Computed values

PBEsol predicts that AgYZn$_{4}$ [P6/mmm] has a frequency of the lowest Γ-point optical mode (negative values denote imaginary frequencies) of 72.78 cm^-1, a basal-plane ρ$_{e}$-ph at 300 K of 18.89 μΩ cm, a phonon contribution to the c-axis resistivity at 300 K of 26.65 μΩ cm, a λ$_{ep}$ of 0.526 and an electron mean free path at 300 K of 6.273 nm.

r²SCAN+rVV10 gives Sn$_{4}$Se$_{3}$S$_{3}$ [P2/m] a formation energy per atom of -0.47 eV per atom.

PBEsol+D3 gives Mg$_{5}$S$_{4}$Se [R3m] a m$_{e}$* of 0.23 m_e.

HSE06 gives BAl$_{6}$P$_{6}$As [R3m] a calculated bandgap of 1.42 eV.

mBJ gives Sr6Se3TeS2 [C2/m] (remark: doubtful) a m$_{e}$* of 0.46 m_e.

PET-OMAD-S+D3(BJ) (machine-learned potential) predicts that SiSTe [P2$_{1}$/c] has a bulk modulus K of 22 GPa.

BLYP predicts that delafossite silver gallium oxide [R$\bar{3}$m] (-1.5% uniaxial strain along [1-100]) has a calculated E$_{g}$^dir of 1.944 eV. Measurements on unstrained AgGaO2 (β, cristobalite structure, Pna21) find a band gap of 2.18 eV.

PBEsol predicts that TaAu [P4/nmm] has a frequency of the lowest Γ-point optical mode (negative values denote imaginary frequencies) of 51.02 cm^-1.

HSE06+D3(BJ) predicts that AgI [Cmme] has a calculated bandgap of 3.07 eV. Experimentally, AgI (P63mc) has a band gap of 2.8 eV.

SevenNet-0+D3(BJ) (machine-learned potential) gives LiAl$_{2}$NbO$_{6}$ [R3] a bulk modulus K of 149 GPa.

DD-r²SCANH predicts that Mg2Cd3Se5 [I-4m2] (+0.5% biaxial strain in the (001) plane) has a calculated bandgap of 2.80 eV.

HSE06 predicts that Cs$_{2}$LiInCl$_{6}$ [P$\bar{3}$m1] (+0.75% uniaxial strain along [1-100]) has a unit cell dimension a of 7.470 angstrom, a lattice parameter c of 6.297 angstrom, a crystal density of 3.293 g/cc, an average nearest-neighbour interatomic distance of 2.767 angstrom, a d$_{min}$(Cl–first shell) of 2.523 angstrom and a maximum distance from Cl to its first-shell neighbors of 2.590 angstrom.

r²SCAN+D3(BJ) gives CdSn3O4 [Amm2] (+2% biaxial strain in the (001) plane) a maximum distance from Cd to its first-shell neighbors of 2.269 angstrom and an out-of-plane strain normal to (001) of -0.919 %.

MACE-MPA-0 (machine-learned potential) predicts that Sr2PbO4-type cadmium stannate (+2.4% biaxial strain in the (100) plane, other dimensions held) has a strain energy of 13.15 meV per atom and an average in-plane normal stress (+ tensile, − compressive) of 6.270 GPa.

PET-MAD-S 1.6 (machine-learned potential) predicts that In$_{4}$PBiSb$_{2}$ [R3m] has a VRH shear modulus G of 20.98 GPa, an isotropic Young's modulus in the Voigt–Reuss–Hill (VRH) scheme of 54.38 GPa, an elastic stiffness coefficient c$_{11}$ of 75.74 GPa, an elastic stiffness coefficient c$_{12}$ of 29.65 GPa, an elastic stiffness coefficient c$_{13}$ of 26.57 GPa and an elastic stiffness coefficient c$_{33}$ of 83.26 GPa.

HSE06 predicts that Ag$_{2}$BiGaO$_{4}$ [P$\bar{3}$m1] has a calculated E$_{g}$^dir of 2.701 eV, a hole effective mass (harmonic mean over directions) of 1.823 m_e, a VRH shear modulus G of 22.86 GPa, an isotropic Young's modulus in the Voigt–Reuss–Hill (VRH) scheme of 64.11 GPa, an elastic stiffness coefficient c$_{11}$ of 121.0 GPa and an elastic stiffness coefficient c$_{12}$ of 82.23 GPa.

PBEsol gives Sc$_{2}$TeS [R3m] (+2% biaxial strain in the (11-20) plane) a frequency of the lowest Γ-point optical mode (negative values denote imaginary frequencies) of 136.1 cm^-1.

PET-MAD-S 1.6 (machine-learned potential) predicts that Hf$_{2}$Si$_{2}$TeSe [P4mm] (remark: without LO-TO splitting) has an ω$_{max}$(Γ) of 327 cm^-1.

MACE-MPA-0 (machine-learned potential) gives MgIr$_{2}$ [Fd$\bar{3}$m] (remark: without LO-TO splitting) an ω$_{max}$(Γ) of 236 cm^-1.

HSE06 gives CaHfSi$_{2}$O$_{7}$ [C2] a calculated E$_{g}$^dir of 6.952 eV.

HSE06 gives InSi$_{2}$ [R$\bar{3}$m] a bulk modulus K of 55 GPa.

r²SCAN+D3(BJ) gives Cu2TeBr6 [R-3] (+2.4% uniaxial strain along [1-100]) an average volume per atom of 28.3 Å³/atom.

PBEsol predicts that YCd$_{2}$SbO$_{6}$ [R3] has a static dielectric constant of 16.5.

HSE06 gives CeSeH [P6$_{3}$/mmc] a magnetic moment of 0.33 μB/atom.